| Formula | Space group | System | Method | Remark | Result | measured |
|---|---|---|---|---|---|---|
| Sr3Al2O6 (strontium aluminum oxide) | C2/c | - | r2SCAN meta-GGA | - | volume 14 Å³ per atom | - |
| Na5Mn2(CO3)2(PO4)2 | P-1 | - | r2SCAN+U | the magnetic order is undecided | largest atomic moment 4.20 μB; magnetisation 0.35 T; lead of parallel spins over the best other order -1 meV per magnetic atom | - |
| AgHg2O2(NO3) | Pnma | - | r2SCAN+D4 | - | formation energy -0.4 eV per atom | - |
| Cu2CdSiSe2S2 | C2 | - | r2SCAN+rVV10 | - | bulk modulus 78 GPa | - |
| BiInS3 (bismuth indium sulfide) | P2_1/m | - | QSGW with the vertex | - | band gap by QSGW with the vertex 2.03 eV; least direct gap by QSGW with the vertex 2.24 eV | BiInS3 (Pnma): band gap 1.3 eV (film, 500 nm, optical absorption) |
| USbSe4 | C2/m | - | r2SCAN+rVV10 | - | density 6.37 g/cm³; energy above competing phases 52 meV/atom; cohesive energy 4.12 eV/atom | - |
| LiGe3AsTe5 | R3m | - | HSE06 hybrid DFT | - | computed band gap 0.8 eV | - |
| MgHfBr6 (magnesium hafnium bromide) | P-31c | - | the RPA on parting layers (on PBEsol's orbitals, with r2SCAN+rVV10's spacing and relaxation) | - | exfoliation energy by the RPA 9.9 meV/Å² | - |
| Sc2Ru3Si4 (scandium ruthenium silicide) | C2/c | - | r2SCAN meta-GGA | - | density 6.34 g/cm³; energy above competing phases -96 meV/atom; cohesive energy 6.00 eV/atom; states at Fermi level 0.43 per eV per atom | - |
| CaCu5-type SrCu5 | - | (11-21) face | r2SCAN meta-GGA | - | work function 3.3 eV | - |
| FeSnSbO6 | P-31c | - | HSE06 (on a learned potential's structures, which DFT didn't relax again where its forces were small, with any size correction from that potential's own relaxations, and in HSE06's lattice) | here with no correction for the supercell's size | migration barrier for O by vacancies along the easiest path, by HSE06 1.54 eV | - |
| Zn3BeS4 | R3m | - | r2SCAN+rVV10 | - | volume 18 Å³ per atom | - |
| intermetallic LaMg6Zn2 | P4/mmm | (001) face | r2SCAN meta-GGA | on the first side of (001), next to La and Mg | energy of H2's fragments side by side in r2SCAN -0.54 eV | - |
| Bi7Ga16CrS32 | I4 | - | r2SCAN meta-GGA | - | bulk modulus 26 GPa | - |
| Y3Ni4Ge4 (yttrium nickel germanide) | Immm | - | r2SCAN meta-GGA | - | shear modulus 47 GPa; Young's modulus 124 GPa | - |
| cubic perovskite CsCaBr3 | Pm-3m | - | r2SCAN+rVV10 | - | volume 36 Å³ per atom | - |
| NiIr2O6 (nickel iridium oxide) | P321 | - | r2SCAN meta-GGA | - | volume 10 Å³ per atom | - |
| intermetallic LaIr2Al9 | I4_1/amd | (111) face | r2SCAN meta-GGA | - | surface energy 1.2 J/m² | - |
| TiSiO4 | Cmmm | - | HSE06 hybrid DFT | - | computed least direct gap 2.76 eV; density 4.29 g/cm³; energy above competing phases 169 meV/atom | - |
| monoclinic RbTaO3 | - | - | HSE06 hybrid DFT | - | computed band gap 5.2 eV | - |
| CuCd2InS4 (copper cadmium indium sulfide) | I-4 | - | r2SCAN meta-GGA | - | bulk modulus 67 GPa | - |
| Cu2InGaTe4 | I-4 | - | r2SCAN+rVV10 | - | volume 28 Å³ per atom | - |
| ErPd2Ge (erbium palladium germanide) | Pnma | (211) face | r2SCAN meta-GGA | - | work function 4.2 eV | - |
| Sc2PtSi | Amm2 | neutral Pt vacancy | r2SCAN meta-GGA | - | change of the net moment by a vacancy 0.00 μB | - |